Calculated properties

The (010) face of molybdenum cobalt nickel silicide Mo3CoNi2Si3 (space group Imm2, No. 44) (6.1 Å slab) was studied in HSE06, where its theoretical energy gap equals 0.00 eV.
Within HSE06, the (010) face of lanthanum nickel oxide LaNiO3 (space group C2/c, No. 15) (5.4 Å slab) (remark: doubtful) is found to have a theoretical energy gap of 1.26 eV. Measurements on bulk LaNiO3 (R-3c) find a band gap of 0 eV (a metal, no gap).
HoAu2In (space group Fm-3m) was studied in PBEsol+SOC, where its theoretical energy gap equals 0.00 eV.
The (100) surface of PtCu3 (space group I4/mmm) (7.4 Å film) was studied in r2SCAN, where its theoretical energy gap equals 0.00 eV. As measured, bulk PtCu3 (disordered fcc (A1), Fm-3m) has a band gap of 0 eV (metallic, no gap).
Within HSE06, the (110) surface of Y5PdIn4 (space group P4/mmm) (5.0 Å film) is found to have a theoretical energy gap of 0.00 eV.
Within SG4, the (110) face of scandium ruthenium silicide Sc4Ru3Si (space group P4/mmm, No. 123) (11.4 Å slab) is found to have a theoretical energy gap of 0.00 eV.
Within HSE06, the (010) face of Ta3WMo intermetallic (space group C2/m, No. 12) (6.8 Å slab) is found to have a theoretical energy gap of 0.00 eV.
Within HSEsol, the titanium vanadium carbide Ti3V2C5 (space group C2/m, No. 12) is found to have a theoretical energy gap of 0.00 eV.
Within GLLB-SC, ordered CdAs1.25P0.75 (space group P1, No. 1) is found to have a theoretical energy gap of 2.01 eV.
The (100) face of lanthanum tin selenide LaSnSe (space group P4/nmm, No. 129) (16.7 Å slab) was studied in r2SCAN, where its theoretical energy gap equals 0.00 eV.
Within PBEsol+D3, the (001) face of potassium magnesium hydride K2MgH4 (space group I4/mmm, No. 139) (13.4 Å slab) is found to have a theoretical energy gap of 2.89 eV.
Y4RhNi intermetallic (space group C2/c, No. 15) was studied in HSEsol, where its theoretical energy gap equals 0.00 eV.
Within HSEsol, the (100) face of cesium gold hydride CsAuH3 (space group I4/mmm, No. 139) (12.5 Å slab) is found to have a theoretical energy gap of 3.95 eV.
The (100) surface of Li4CuNCl2 (space group Immm) (5.4 Å film) was studied in PBEsol, where its theoretical energy gap equals 0.00 eV.
Within HSE12s, the (101) face of Si4C (space group I4_1/amd, No. 141) (10.4 Å slab) is found to have a theoretical energy gap of 0.00 eV. When Si0.8C0.2 (alloy, amorphous) is measured, the band gap is 2.0 eV (film, plasma-deposited from SiH4 and C2H4).
A (001) thin film of ordered Ba0.5Sr0.5 (~10 Å thick, outermost Ba replaced by La) was studied in HSE06, where its theoretical energy gap equals 0.00 eV.
Within HSE12s, the (001) face of NiCuAl intermetallic (space group Cmcm, No. 63) (9.5 Å slab) is found to have a theoretical energy gap of 0.00 eV.
Within PBEsol, hexagonal WSi2 (space group P6222) is found to have a theoretical energy gap of 0.00 eV. Experiment gives WSi2 (hexagonal, P6222) a band gap of 0.4 eV (film, resistivity vs temperature).
Within PBEsol, V12Cr2FeRu intermetallic (space group I4/mmm, No. 139) is found to have a theoretical energy gap of 0.00 eV.
Ca2CuO2Cl2 (space group I4/mmm, No. 139) was studied in r2SCAN+D3(BJ), where its theoretical energy gap equals 0.00 eV. When it is measured, the band gap is 2.0 eV (single crystal, 77 K, scanning tunnelling spectroscopy).
Within BEEF-vdW, a (11-20) thin film of PdAgSn2 intermetallic (~10 Å thick, outermost Sn replaced by Bi) is found to have a theoretical energy gap of 0.00 eV.
A (001) thin film of Hf2Zn3 intermetallic (~8 Å thick, outermost Zn replaced by In) was studied in HSE06, where its theoretical energy gap equals 0.00 eV.
the calcium iridium gallium silicide CaIr2GaSi (space group P4/nmm, No. 129) was studied in HSE06, where its theoretical energy gap equals 0.00 eV.
The (101) surface of Au3AgCu2 (space group P4/mmm) (10.9 Å film) was studied in HSE06, where its theoretical energy gap equals 0.00 eV.
Within HSE06, a (110) film of MoO2 (about 10 Å thick, with S for the outermost O) is found to have a theoretical energy gap of 0.00 eV.
the scandium ruthenium boride Sc2Ru6B (space group Fm-3m, No. 225) was studied in HSE12s, where its theoretical energy gap equals 0.00 eV.
FrAsH (space group C2/m) was studied in HSEsol, where its theoretical energy gap equals 0.88 eV.
Within HISS, a nanosheet of YClBr2 (space group C2/m, No. 12) (thickness of 3 layers) is found to have a theoretical energy gap of 5.73 eV.
LuZn2 intermetallic (space group Imma, No. 74) was studied in HISS, where its theoretical energy gap equals 0.00 eV.
Within HISS, the (110) face of BaIn3Bi2 intermetallic (space group C2/m, No. 12) (15.9 Å slab) is found to have a theoretical energy gap of 0.00 eV.
Within HSE06, the (010) face of cesium thallium copper chloride CsTlCu2Cl4 (space group I222, No. 23) (7.9 Å slab) is found to have a theoretical energy gap of 4.69 eV.
the manganese chromium aluminum boride MnCr3Al4B4 (space group Cm, No. 8) was studied in PBEsol, where its theoretical energy gap equals 0.00 eV.